Calculated properties

The (110) surface of Y8Al (I4/mmm) (7.4 Å film) was studied in DFT (r2SCAN), where its DOS near EF (about ±0.2 eV) equals 1.779 states/eV per atom.
Within DFT (r2SCAN), MnCo2Ge (Fm-3m, no. 225) is found to have a net spin moment of 1.25 Bohr magnetons per atom. Experimentally, it has a saturation moment per atom of 1.27 μB (low temperature compared to Tc, SQUID magnetometry).
A neutral Ti vacancy (site 2 of 2) in Ti8AlC4 (I4/m) (26-atom cell) was studied in DFT (r2SCAN), where its DOS near EF (about ±0.4 eV) equals 0.610 states/eV per atom.
Within DFT (PBEsol), the (100) surface plane of FePt3 (I4/mmm, no. 139) (thickness t = 3.9 Å) is found to have a vacuum work function of 5.38 eV.
ordered ZnS0.2Se0.6Te0.2 (R3m, no. 160) was studied in DFT (PBEsol), where its bulk elastic modulus equals 63 GPa.
A silver-on-zinc substitution (next to 2 Ge and 1 Zn) in La2Zn3Ge (Pmm2, no. 25) (1 of 12 replaced) was studied in r2SCAN+D3(BJ)-ATM+SOC, where its DOS near EF (about ±0.4 eV) equals 0.743 states/eV per atom.
Within DFT (LDA), a phosphorus-on-nitrogen substitution (site 1 of 4) in GaAl2N3 (C2/m, no. 12) (1 of 18 replaced) is found to have a calculated largest gap near EF of 1.373 eV and a calculated highest occupied to lowest unoccupied eigenvalue gap of 1.373 eV. In the lab, GaAl2N3 (alloy, P63mc) shows a band gap of 4.87 eV (film, optical transmittance and reflectance).
The neutral iron vacancy in Zr4FeCu3 (P4/mmm, no. 123) (32-atom supercell) was studied in DFT (PBEsol), where its DOS near EF (about ±0.4 eV) equals 1.015 states/eV per atom, its degree of spin polarisation around EF equals 1.73 %, its total magnetic moment per cell equals 0.577 μB and its largest local magnetic moment (spin contribution) equals 0.875 μB.
Within PBEsol+D3(BJ), the (11-20) surface plane of lithium chloride (LiCl) (P63/mmc, no. 194) (thickness t = 10.6 Å) (remark: doubtful: it includes the strain energy of another functional's geometry) is found to have a surface energy σ of 0.64 J/m².
AsSe2 (C2/m, no. 12) was studied in HSE06+D3, where its calculated VBM–CBM gap equals 1.16 eV.
Within r2SCAN+SOC, the (100) surface of Mg5In (Amm2) (4.8 Å film) (remark: doubtful: it includes the strain energy of another functional's geometry) is found to have a surface energy σ of 0.79 J/m².
Te substituting for I (site 2 of 2) in a sheet of Bi2SSeI2 (1 in 12) was studied in hybrid DFT (HSE06), where its substitution energy equals 1.70 eV.
Within LAK, the neutral hafnium vacancy (next to 3 C and 3 N) in HfZrCN (P3m1, no. 156) (32-atom simulation cell, with respect to the elemental phases) (remark: doubtful: it includes the strain energy of another functional's geometry) is found to have a formation energy of 6.31 eV.
A neutral gold-on-gallium antisite defect (site 2 of 3) in Ca4AuGa3 (Pmm2, no. 25) (32-atom supercell) was studied in DFT (r2SCAN), where its displacement d_max of the most displaced host atom equals 0.068 Å.
Within hybrid DFT (HSE06), SrAc2S2H4 (I4/mmm) is found to have a V/N of 19.0 Å^3/atom.
Within TM, CdAl4Sb4Se (Cm, no. 8) is found to have a CBM effective mass of 0.15 m_0.
Within DFT (r2SCAN), a silver-on-magnesium substitution in ordered Mg0.25Cd0.5Hg0.25Te (Pm, no. 6) (1 of 4 replaced) (remark: doubtful) is found to have a substitution energy of 2.44 eV.
Within M11, a copper-on-cadmium substitution (site 1 of 3) in ordered CdS0.6Se0.4 (C2, no. 5) (1 of 15 replaced) (remark: doubtful) is found to have a calculated largest gap near EF of 5.734 eV.
B2 YbZn was studied in OFR2, where its DOS near EF (about ±0.4 eV) equals 0.549 states/eV per atom.
Within DFT (PBEsol), a sulfur-on-selenium substitution (next to 4 Zn) in ordered Cd0.25Zn0.75Se (P-4m2, no. 115) (1 of 16 replaced) is found to have a calculated largest gap near EF of 0.970 eV and a calculated highest occupied to lowest unoccupied eigenvalue gap of 0.970 eV. Experiment gives Cd0.25Zn0.75Se (alloy, F-43m) a band gap of 2.46 eV (film, 15 K, photoluminescence).
The neutral chromium vacancy in CrPt6Sb (P4/mmm, no. 123) (32-atom supercell) was studied in MS-PBEl, where its DOS near EF (about ±0.4 eV) equals 0.797 states/eV per atom, its degree of spin polarisation around EF equals 34.81 %, its total magnetic moment per cell equals 10.37 μB and its largest local magnetic moment (spin contribution) equals 3.190 μB.
Within HISS+SOC, the (010) surface plane of strontium yttrium tantalate (Sr2YTaO6) (P21/c, no. 14) (thickness t = 8.8 Å) is found to have a calculated smallest direct gap of 5.521 eV. In the lab, bulk Sr2YTaO6 (P21/c) shows an optical gap of 4.7 eV (at room temperature, from the onset of optical absorption).
Within r2SCAN+SOC, the (100) surface of LaPt2Zn2 (I4/mmm) (4.0 Å film) (remark: doubtful: it includes the strain energy of another functional's geometry) is found to have a surface energy σ of 1.24 J/m².
The (100) surface plane of Mg3SSe2 (Immm, no. 71) (thickness t = 7.6 Å) was studied in hybrid DFT (HSE06), where its ionization potential equals 5.74 eV.